Computed values

rutile VO2 [P42/mnm], +1.2% uniaxial strain along [001]
functional: GGA-PBEsol
lattice constant a: 4.524 Å
lattice constant c: 2.840 Å
density: 4.738 g/cm³
mean distance to the nearest neighbour: 1.913 Å
shortest distance from O to its first shell of neighbours: 1.913 Å
longest distance from O to its first shell of neighbours: 1.917 Å
experimental value: unstrained VO2 (rutile, P42/mnm): a = 4.53, c = 2.869 Å (tetragonal high-temperature phase); unstrained VO2 (tetragonal, P42/mnm): density 4.65 g/cm³ (theoretical density)

ordered InSe<sub>0.75</sub>S<sub>0.25</sub> [No. 156], +1% (0001) biaxial strain
functional: PBE+D3(BJ)
lattice constant a: 4.026 Å
lattice constant c: 16.29 Å
density: 5.289 g/cm³
mean distance to the nearest neighbour: 2.633 Å
shortest distance from Se to its first shell of neighbours: 2.653 Å
longest distance from Se to its first shell of neighbours: 2.656 Å

ZrWGa<sub>6</sub> intermetallic [No. 12], +1% (010) biaxial strain
functional: GGA-PBE
lattice constant a: 9.739 Å
lattice constant b: 3.836 Å
lattice constant c: 7.759 Å
density: 8.649 g/cm³
mean distance to the nearest neighbour: 2.709 Å
shortest distance from W to its first shell of neighbours: 2.679 Å

Al2GaInSb4 [#6]
functional: GGA-PBEsol
lattice constant a: 7.636 Å
lattice constant b: 4.417 Å
lattice constant c: 7.647 Å
density: 4.955 g/cm³
mean distance to the nearest neighbour: 2.677 Å
β of the conventional cell: 109.5 °

sodium gold nickel oxide Na<sub>4</sub>AuNiO<sub>5</sub> [No. 63]
functional: PBE+U
lattice constant a: 9.633 Å
lattice constant b: 5.827 Å
lattice constant c: 10.56 Å

ordered Cd<sub>0.5</sub>Zn<sub>0.5</sub>Te [No. 160], -2.25% (0001) biaxial strain
functional: LDA
lattice constant a: 4.278 Å
lattice constant c: 21.96 Å
density: 6.198 g/cm³
mean distance to the nearest neighbour: 2.626 Å
shortest distance from Cd to its first shell of neighbours: 2.721 Å
longest distance from Cd to its first shell of neighbours: 2.751 Å

niobium molybdenum selenide NbMoSe<sub>4</sub> [No. 187]
functional: rev-vdW-DF2
lattice constant a: 3.377 Å
lattice constant c: 12.93 Å
density: 6.566 g/cm³
mean distance to the nearest neighbour: 2.572 Å
shortest distance from Nb to its first shell of neighbours: 2.592 Å
longest distance from Nb to its first shell of neighbours: 2.592 Å

cubic calcium zirconium oxide
functional: r²SCAN
lattice constant a: 4.115 Å
density: 4.274 g/cm³
mean distance to the nearest neighbour: 2.228 Å
experimental value: a = 4.02 Å (diffraction); CaZrO3 (perovskite type, Pnma): density 4.621 g/cm³ (X-ray cell volume)

vanadium tungsten nitride V<sub>2</sub>W<sub>3</sub>N<sub>5</sub> [No. 187], +1.2% uniaxial deformation along [0001]
functional: GGA-PBE
lattice constant a: 2.823 Å
lattice constant c: 14.18 Å
density: 12.28 g/cm³
mean distance to the nearest neighbour: 2.145 Å
shortest distance from V to its first shell of neighbours: 2.098 Å
longest distance from V to its first shell of neighbours: 2.120 Å

Mg3PAs [Cmme], -3% biaxial strain in the (100) plane
functional: GGA-PBE
lattice constant a: 8.682 Å
lattice constant b: 8.505 Å
lattice constant c: 5.932 Å
density: 2.712 g/cm³
mean distance to the nearest neighbour: 2.588 Å
shortest distance from As to its first shell of neighbours: 2.608 Å

ZrTiSe4 [P-4m2], at 1 GPa
functional: GGA-PBEsol
lattice constant a: 4.482 Å
lattice constant c: 6.477 Å
density: 5.806 g/cm³
mean distance to the nearest neighbour: 2.606 Å
shortest distance from Se to its first shell of neighbours: 2.575 Å
longest distance from Se to its first shell of neighbours: 3.363 Å

cubic zirconium oxide, P = 10 GPa
functional: GGA-PBE
lattice constant a: 5.052 Å
density: 6.347 g/cm³
mean distance to the nearest neighbour: 2.188 Å
shortest distance from O to its first shell of neighbours: 2.188 Å
longest distance from O to its first shell of neighbours: 2.188 Å
change in volume: -3.829 %
experimental value: ZrO2 (cubic, Fm-3m) at ambient pressure: a = 5.124 Å, density 6.09 g/cm³ (theoretical (fully dense))

FeCoMn2 [F-43m], +1% biaxial strain in the (111) plane
functional: GGA-PBE
lattice constant a: 5.701 Å
density: 8.054 g/cm³
mean distance to the nearest neighbour: 2.440 Å
shortest distance from Mn to its first shell of neighbours: 2.438 Å
longest distance from Mn to its first shell of neighbours: 2.479 Å
strain normal to the (111) plane: -0.530 %

ordered Sn<sub>0.25</sub>Si<sub>0.75</sub> [No. 156], +2.4% uniaxial deformation along [1-100]
functional: r²SCAN
lattice constant a: 4.091 Å
lattice constant c: 6.668 Å
density: 3.540 g/cm³
mean distance to the nearest neighbour: 2.427 Å
shortest distance from Sn to its first shell of neighbours: 2.537 Å
longest distance from Sn to its first shell of neighbours: 2.609 Å

NiAl<sub>6</sub> intermetallic [No. 166], -2.4% (0001) biaxial strain
functional: GGA-PBEsol
lattice constant a: 2.747 Å
lattice constant c: 46.80 Å
density: 3.592 g/cm³
mean distance to the nearest neighbour: 2.621 Å
shortest distance from Al to its first shell of neighbours: 2.451 Å
longest distance from Al to its first shell of neighbours: 2.876 Å

Fe3Co2O5 [R-3m], -1% uniaxial strain along [0001]
functional: GGA-PBEsol
lattice constant a: 3.073 Å
lattice constant c: 34.38 Å
density: 6.476 g/cm³
mean distance to the nearest neighbour: 2.104 Å
shortest distance from Co to its first shell of neighbours: 2.096 Å
longest distance from Co to its first shell of neighbours: 2.112 Å

La<sub>2</sub>Au<sub>4</sub>AgPb intermetallic [No. 166], -3% (10-10) biaxial strain
functional: GGA-PBE
lattice constant a: 5.312 Å
lattice constant c: 24.48 Å
density: 12.03 g/cm³
mean distance to the nearest neighbour: 2.990 Å
shortest distance from Ag to its first shell of neighbours: 2.931 Å
longest distance from Ag to its first shell of neighbours: 3.545 Å

manganese cobalt phosphide MnCoP [No. 62]
functional: GGA-PBEsol
lattice constant a: 5.771 Å
lattice constant b: 3.412 Å
lattice constant c: 6.592 Å
density: 7.411 g/cm³
mean distance to the nearest neighbour: 2.228 Å
shortest distance from P to its first shell of neighbours: 2.157 Å
experimental value: a = 5.96, b = 3.49, c = 6.717 Å (diffraction, on the paper's own axes)

RuIr [P4/mmm], +2.25% biaxial strain in the (001) plane
functional: GGA-PBEsol
lattice constant a: 2.744 Å
lattice constant c: 3.737 Å
density: 17.31 g/cm³
mean distance to the nearest neighbour: 2.694 Å
shortest distance from Ru to its first shell of neighbours: 2.694 Å
longest distance from Ru to its first shell of neighbours: 2.744 Å

niobium titanium oxide NbTi<sub>3</sub>O<sub>8</sub> [No. 25], +1.2% (010) biaxial strain
functional: r²SCAN
lattice constant a: 3.904 Å
lattice constant b: 5.995 Å
lattice constant c: 9.056 Å
density: 2.856 g/cm³
mean distance to the nearest neighbour: 1.875 Å
shortest distance from Ti to its first shell of neighbours: 1.794 Å

gold monobromide, nanosheet, uniaxial ΔL/L<sub>0</sub> = +1.5% along the in-plane direction orthogonal to a shortest lattice vector
functional: GGA-PBEsol
lattice constant a: 5.811 Å
lattice constant b: 5.889 Å
height between the outermost atoms: 4.040 Å

V<sub>5</sub>CN<sub>4</sub> [No. 166], P = 6 GPa
functional: r²SCAN
lattice constant a: 2.890 Å
lattice constant c: 35.40 Å
density: 6.281 g/cm³
mean distance to the nearest neighbour: 2.029 Å
shortest distance from N to its first shell of neighbours: 2.029 Å
longest distance from N to its first shell of neighbours: 2.093 Å

barium gold indium arsenide BaAuInAs<sub>2</sub> [No. 156], -3% uniaxial deformation along [0001]
functional: GGA-PBEsol
lattice constant a: 4.475 Å
lattice constant c: 7.656 Å
density: 7.491 g/cm³
mean distance to the nearest neighbour: 2.765 Å
shortest distance from As to its first shell of neighbours: 2.587 Å
longest distance from As to its first shell of neighbours: 2.763 Å

MgCeLuGe2 [Cmmm]
functional: GGA-PBEsol
lattice constant a: 10.04 Å
lattice constant b: 10.29 Å
lattice constant c: 4.212 Å
density: 7.400 g/cm³
mean distance to the nearest neighbour: 2.750 Å

potassium lithium gold oxide KLi<sub>2</sub>AuO<sub>2</sub> [No. 107]
functional: GGA-PBE
lattice constant a: 3.926 Å
lattice constant c: 11.61 Å
density: 5.230 g/cm³
mean distance to the nearest neighbour: 2.123 Å
shortest distance from O to its first shell of neighbours: 2.017 Å
longest distance from O to its first shell of neighbours: 2.304 Å

lithium copper aluminum arsenide Li<sub>2</sub>CuAlAs<sub>2</sub> [No. 160], P = 10 GPa
functional: GGA-PBEsol
lattice constant a: 3.960 Å
lattice constant c: 19.47 Å
density: 4.792 g/cm³
mean distance to the nearest neighbour: 2.353 Å
shortest distance from Li to its first shell of neighbours: 2.274 Å
longest distance from Li to its first shell of neighbours: 2.849 Å

Gd2Au2Cu4As5 [I4/mmm]
functional: PBE+U
lattice constant a: 3.982 Å
lattice constant c: 30.71 Å

SrCa<sub>6</sub>Cd intermetallic [No. 123]
functional: GGA-PBEsol
lattice constant a: 5.615 Å
lattice constant c: 9.523 Å
density: 2.436 g/cm³
mean distance to the nearest neighbour: 3.575 Å
shortest distance from Cd to its first shell of neighbours: 3.458 Å
longest distance from Cd to its first shell of neighbours: 3.458 Å

GeP<sub>2</sub>Te<sub>4</sub> [No. 119], P = 4 GPa
functional: LDA
lattice constant a: 5.501 Å
lattice constant c: 10.91 Å
density: 6.485 g/cm³
mean distance to the nearest neighbour: 2.719 Å
mean distance from the P site to its 6 nearest neighbours: 2.740 Å

GeSi<sub>2</sub>N<sub>4</sub> [No. 6], P = 20 GPa
functional: GGA-PBE
lattice constant a: 7.538 Å
lattice constant b: 2.915 Å
lattice constant c: 7.626 Å
density: 4.215 g/cm³
mean distance to the nearest neighbour: 1.722 Å
shortest distance from Si to its first shell of neighbours: 1.694 Å

Bi<sub>3</sub>SbSe<sub>3</sub>Te<sub>3</sub> [No. 8], +1% (001) biaxial strain
functional: r²SCAN
lattice constant a: 21.29 Å
lattice constant b: 4.299 Å
lattice constant c: 7.334 Å
density: 6.844 g/cm³
mean distance to the nearest neighbour: 2.942 Å
shortest distance from Se to its first shell of neighbours: 2.830 Å

W3MoSi8 [C2/m], at 5 GPa
functional: GGA-PBEsol
lattice constant a: 12.31 Å
lattice constant b: 3.179 Å
lattice constant c: 8.406 Å
density: 9.204 g/cm³
mean distance to the nearest neighbour: 2.583 Å
shortest distance from W to its first shell of neighbours: 2.592 Å